Formula, Space group, observed, Method, Result
Nb2InBaN5, Cmcm, -, r²SCAN, calculated direct band gap 1.42 eV
K8SrCaW4ReO20(AsO4), P1, -, r²SCAN, calculated direct band gap 2.68 eV
MgCdS2, Pna21, -, HSE, calculated direct band gap 3.37 eV; calculated Eg^SOC 3.34 eV
SiO2, C2/m, "SiO2 (P42/mnm): optical gap = 8.75 eV (single crystal, 290 K, optical absorption threshold)", HSE, calculated direct band gap 7.65 eV
TaCO4, P21/c, -, r²SCAN+rVV10, calculated direct band gap 3.25 eV
YFeSc2O6, P-1, -, r²SCAN+U, calculated direct band gap 2.76 eV
orthorhombic SnS, Pnma, "smallest direct gap = 1.3 eV (alpha-SnS, orthorhombic Pnma, single crystal, 300 K, spectroscopic ellipsometry)", r²SCAN+rVV10, calculated direct band gap 1.26 eV
NiBiO2F, Cm, -, HSE, calculated direct band gap 3.50 eV
GaCu2BS4, I-42m, -, HSE, calculated direct band gap 1.90 eV
AlBiO3, Cm, -, HSE, calculated direct band gap 3.58 eV
AlGaAsP, R3m, -, HSE, calculated direct band gap 2.10 eV; calculated Eg^SOC 2.01 eV
Be4CaCN2, Amm2, -, HSE, calculated direct band gap 2.38 eV
Ge2Sb, R-3m, -, r²SCAN, calculated direct band gap 0.16 eV
FeCuO2, I213, "FeCuO2 (delafossite, R-3m): density = 5.41 g/cm³ (natural mineral)", HSE, calculated direct band gap 2.85 eV; calculated density 3.75 g/cm³; E_compound − E_competing phases 163 meV per atom
InN3O6, R-3, -, HSE, calculated direct band gap 3.76 eV
KSbN2, I-42d, -, HSE, calculated direct band gap 2.83 eV